Computed values

InSb (space group P63/mmc); HSE06+D4; computed band gap: 0.00 eV [measured: InSb (cubic, F-43m): band gap 0.18 eV (300 K)]
ordered Zr0.5Ti0.5PdSn (space group No. 115), at 2 GPa; DFT-PBE (remark: without LO-TO splitting); top optical phonon: 220 cm⁻¹
NbNH (space group No. 31), in the NbNF lattice; DFT-PBEsol; density of states within about 0.2 eV of the Fermi level: 0.272 states/eV per atom
ordered Sn0.4Ge0.6Se0.2Te0.8 (space group No. 8); PET-MAD-S 1.6 (machine-learned potential); volume: 29.7 Å³ per atom
sphalerite (ZnS); DFT-PBEsol; bulk modulus: 79 GPa [measured: bulk modulus 76.6 GPa (β)]
ordered In0.5Al0.5As (space group No. 164), in the GaAlAs2 lattice; DFT-PBEsol (remark: without LO-TO splitting); top optical phonon: 320 cm⁻¹
Mg3Sb2P4 (space group No. 215), (001) plane strained biaxially by +3.6%; DFT-r2SCAN (remark: doubtful); energy relative to the unstrained cell: 12.82 meV/atom
SrTiO3 (space group No. 99); rigid-ion Morse (force field) (remark: doubtful); volume: 12.1 Å³ per atom [measured: SrTiO3 (Pm-3m): volume 11.85 Å³/atom (diffraction)]
CoAu6Si (space group No. 123); DFT-PBE; density of states within about 0.4 eV of the Fermi level: 0.739 states/eV per atom; largest spin moment on one atom: 1.744 μB
HgBa2Ca2Mn3O8 (space group P4/mmm); SevenNet-0 (machine-learned potential); shear modulus (Hill average): 15.98 GPa; Young's modulus (Hill average): 42.16 GPa; elastic constant C11: 128.3 GPa; elastic constant C12: 63.30 GPa; elastic constant C13: 14.07 GPa; elastic constant C33: 27.76 GPa
NiCu (space group No. 141), (001) plane strained biaxially by +2.25%; DFT-PBE; lattice constant a: 3.655 Å; lattice constant c: 6.854 Å; density: 8.866 g/cm³; mean distance to the nearest neighbour: 2.505 Å; shortest distance from Ni to its first shell of neighbours: 2.505 Å; longest distance from Ni to its first shell of neighbours: 2.585 Å
MoRu (space group Pm-3m); vdW-DF-cx; density of states within about 0.2 eV of the Fermi level: 2.191 states/eV per atom; mean Fermi velocity: 3.273 10⁵ m/s; largest spin moment on one atom: 0.000 μB
TaW2O8 (space group No. 38), uniaxial [010] strain of +1.6%; PET-OMat-S (machine-learned potential); energy relative to the unstrained cell: 3.380 meV/atom; uniaxial stress, positive in tension: 5.398 GPa
Li2CuBr3 (space group No. 164); PBE+D3(BJ); computed smallest direct gap: 2.408 eV
In2GaAlO6 (space group R3), -3% uniaxial strain along [11-20]; HSE06@PBE; computed smallest direct gap: 3.817 eV
LiSc (space group P4/nmm), P4/nmm order with 50% unlike pairs; DFT (LDA); density of states within about 0.2 eV of the Fermi level: 1.362 states/eV per atom